Computed values

r2SCAN run on Pd₃Ni₃GeSi₅ (P4mm), -3.6% uniaxial strain along [110] finished: calculated VBM–CBM gap = 0.0 eV
PBEsol run on RbLiSe (rubidium lithium selenide) (P4/nmm), +2.4% uniaxial strain along [100] (remark: without LO-TO splitting) finished: highest-frequency Γ mode without LO–TO splitting = 352 cm^-1
r2SCAN run on wolframite-type MnMoO₄, on the lattice of MgMoO4 finished: photon energy at which the absorption coefficient reaches 10 μm⁻¹ = 1.112 eV, power reflection coefficient at 589 nm = 30.63 %, refractive index at a wavelength of 589 nm = 2.414, extinction coefficient at 589 nm = 1.504, refractive index at a wavelength of 193 nm = 1.908, extinction coefficient at 193 nm = 1.363 [measured: unstrained MnMoO4 (C2/m): refractive index 2.11 (mean index, strongly birefringent)]
PBEsol+DMFT run on MgCo₆As₄ (magnesium cobalt arsenide) (P-6m2) finished: largest long-lived d-shell local moment in the paramagnetic state = 0.219 Bohr magnetons, maximum equal-time d-shell moment = 1.394 Bohr magnetons, quasiparticle mass enhancement factor m*/m_b = 1.450
SevenNet-0 (machine-learned potential) run on BaSrLi2S2F2 (P4mm) finished: C44 = 29.64 GPa, VRH Poisson's ratio = 0.282, aggregate compressional wave velocity V_P = 4.803 km s⁻¹, aggregate shear-wave velocity V_S = 2.648 km s⁻¹, elastic Debye temperature θ_D = 328.0 K
PBEsol+SOC run on Gd2O3 (P63/mmc) finished: maximum site-projected spin moment = 6.731 Bohr magnetons, largest absolute orbital contribution to an atom's magnetic moment = 0.022 Bohr magnetons
r²SCAN+D3(BJ) run on C₇H₁₂Cl₆N₆O₆ (C2), at 2 GPa finished: atomic volume = 11 Å3/atom [measured: C7H12Cl6N6O6 (C2) at ambient pressure: volume 12.30 Å³/atom (295 K, diffraction)]
r²SCAN+D3(BJ) run on C₄H₈N₁₀O₈ (P-1), -3% biaxial strain in the (001) plane (remark: doubtful) finished: electron band mass = 4.95 m_e
r2SCAN run on CN (P-6m2) finished: calculated VBM–CBM gap = 0.0 eV
PET-OMat-S (machine-learned potential) run on FePt₂Ga intermetallic (I4/mmm), +1% uniaxial strain along [001] finished: ΔE vs. the undeformed cell = 0.694 meV atom⁻¹, uniaxial stress σ (positive in tension) = 1.583 GPa
GFN1-xTB (tight binding) run on ramsdellite TiO₂ (Pnma), +1.2% uniaxial strain along [001] finished: ΔE vs. the undeformed cell = 0.453 meV atom⁻¹, uniaxial stress σ (positive in tension) = 1.251 GPa
PBEsol run on alpha-Cd₃P₂ (P4₂/nmc) finished: atomic volume = 23 Å3/atom [measured: Cd3P2 (Pn-3m): volume 22.25 Å³/atom (diffraction)]
PET-MAD-S 1.6 (machine-learned potential) run on MgZnLa₂Al₂ intermetallic (Immm) finished: formation enthalpy = -0.4 eV per atom
revTPSS run on Lu₂Bi₄O₉ (lutetium bismuth oxide) (C2), on the lattice of La2Bi4O9 finished: calculated min. direct gap = 1.804 eV
HSE06 run on MgHgZn2TeSe3 (Cc) finished: energy per atom referenced to the Cm-ordered phase with 67% unlike pairs = -2.264 meV atom⁻¹
PBEsol run on SrRuFeO₆ (strontium ruthenium iron oxide) (P312) (remark: doubtful: a reported test of magnetic order or of stability may not show what is said of it) finished: calculated VBM–CBM gap = 0.0 eV
PBEsol run on GeSe (P6₃/mmc), +2.4% biaxial strain in the (10-10) plane finished: atomic volume = 22 Å3/atom [measured: unstrained GeSe (Pnma): volume 22.91 Å³/atom (diffraction)]
PBEsol run on ScTaPt₄Ga₂ intermetallic (P-6m2), at 3 GPa finished: calculated VBM–CBM gap = 0.0 eV
HSE06 run on CoRh intermetallic (Pnma) finished: total magnetic moment per atom = 1.7 μ_B/atom
SevenNet-l3i5 (machine-learned potential) run on Cu3SO4F (P-43m) (remark: without LO-TO splitting) finished: highest-frequency Γ mode without LO–TO splitting = 924 cm^-1
PBEsol run on ZnInGeAs₃ (Cm), +3% biaxial strain in the (001) plane finished: electronic density of states near the Fermi level (within about 0.2 eV) = 0.063 states/eV per atom, ΔE vs. the undeformed cell = 13.62 meV atom⁻¹, mean in-plane stress (negative in compression) = 2.901 GPa
HSE06+D3 run on C₈H₂₀AuF₆N₄P (C2/m), at 4 GPa finished: atomic volume = 8 Å3/atom [measured: C8H20AuF6N4P (C2/m) at ambient pressure: volume 9.40 Å³/atom (90 K, diffraction)]
r2SCAN run on Sr2Fe3O3S2 (Pbam) finished: total magnetic moment per atom = 1.2 μ_B/atom
PBEsol run on CuCrO₂ (copper chromium oxide) (P6₃/mmc), spins parallel finished: unit-cell parameter a = 2.964 Å, lattice parameter c = 11.31 Å, density ρ = 5.693 g/cm3, average nearest-neighbor distance = 1.870 Å [measured: CuCrO2 (P63/mmc): a = 2.974, c = 11.4 Å (diffraction)]
SCAN run on Zr₄S₅Se₂Te (P3m1), at 6 GPa (remark: doubtful: the average over energy may be far from the value at the Fermi level itself, and can even change the other way) finished: electronic density of states near the Fermi level (within about 0.4 eV) = 0.379 states/eV per atom
r2SCAN run on Ti₂Nb₃Ru₅ intermetallic (P4/mmm), at 10 GPa finished: unit-cell parameter a = 3.042 Å, lattice parameter c = 15.81 Å, density ρ = 9.988 g/cm3, average nearest-neighbor distance = 2.650 Å, shortest Ti nearest-neighbour distance = 2.610 Å, d_max from Ti to its first coordination shell = 2.615 Å
PBEsol run on Co4Pd (I4/mmm) finished: unit-cell parameter a = 2.567 Å, lattice parameter c = 17.25 Å, density ρ = 9.990 g/cm3, average nearest-neighbor distance = 2.440 Å, shortest Co nearest-neighbour distance = 2.408 Å, d_max from Co to its first coordination shell = 2.631 Å
rigid-ion Morse (force field) run on akimotoite (MgSiO₃), -1.5% uniaxial strain along [1-100] finished: atomic volume = 9 Å3/atom [measured: unstrained MgSiO3 (R-3): volume 8.75 Å³/atom (diffraction)]
r2SCAN run on Rb₂LaInTe₄ (rubidium lanthanum indium telluride) (P2/m) finished: formation enthalpy = -1.2 eV per atom
SevenNet-l3i5 (machine-learned potential) run on Co₂PtFe₄ intermetallic (I4mm) (remark: without LO-TO splitting) finished: highest-frequency Γ mode without LO–TO splitting = 289 cm^-1
r2SCAN run on Mn₂Hf₃Si₄ (manganese hafnium silicide) (C2/m), +2.25% biaxial strain in the (001) plane (remark: doubtful) finished: ΔE vs. the undeformed cell = 16.25 meV atom⁻¹
LDA run on CsKNb₂O₆ (cesium potassium niobium oxide) (Amm2) finished: electron band mass = 0.81 m_e